Calculated properties

compound, space group, system, expt., functional, remark, volume [Å^3/atom]
C2H12F6N6Ti, C2/m, +1.2% (001) biaxial strain, -, r2SCAN+rVV10, -, 9
VMnGaC, P-6m2, -, -, PBEsol, -, 11
C10H12P2O4, P-1, pressure: 2 GPa, -, r2SCAN+D3(BJ), -, 9
NiCo2Cu2Al, Imm2, -, -, r2SCAN, -, 12
In4NSb3, R3m, pressure: 1.5 GPa, -, r2SCAN, -, 29
NiCo2CuSn4, C2/m, -, -, HSE06, -, 17
POI3, Pmn21, uniaxially strained by +1% along [001], -, rev-vdW-DF2, -, 37
γ-glycine (C2H5NO2), -, pressure: 4 GPa, "C2H5NO2 (P31) at ambient pressure: volume = 7.78 Å³/atom (153 K, diffraction)", HSE06+D3, -, 7
TiZr2Rh4Zn, R-3m, -, -, r2SCAN, -, 16
PdCu15, P-6m2, -, -, r2SCAN, -, 12
In3BN2Sb2, Pm, -, -, LDA, -, 20
Mn5Au, P-62m, -, -, OFR2, doubtful, 15
Pd4Mg3Al, P4/mmm, P4/mmm order with 33% unlike pairs, -, r2SCAN, -, 15
Sr2MgGeN, P21/m, -, -, PBEsol, -, 23
GeSi2C3, P3m1, -, -, r2SCAN+rVV10, -, 12
PbB2SnO6, R-3, -, -, MACE-MPA-0 (machine-learned potential), -, 13
Ga2Al4Sb3As3, P3m1, -, -, r2SCAN, -, 26
Ni12AlP3, P4/mmm, +1.6% biaxial strain in the (100) plane, -, HISS, -, 10
Ta2AuAl, I4/mmm, -, -, HSE12, -, 17
NbIr2, Fd-3m, -, -, HSE12, -, 16
In3Al2N2As3, R3m, -, -, r2SCAN, -, 21
Zr8SiC3, R-3m, pressure: 12 GPa, -, PBEsol, -, 17
SiGe, P63mc, -, -, HSE06, -, 21
C8H8Br4, P21/c, +2.25% (001) biaxial strain, "unstrained C8H8Br4 (P21/c): volume = 13.40 Å³/atom (173 K, diffraction)", rVV10, -, 13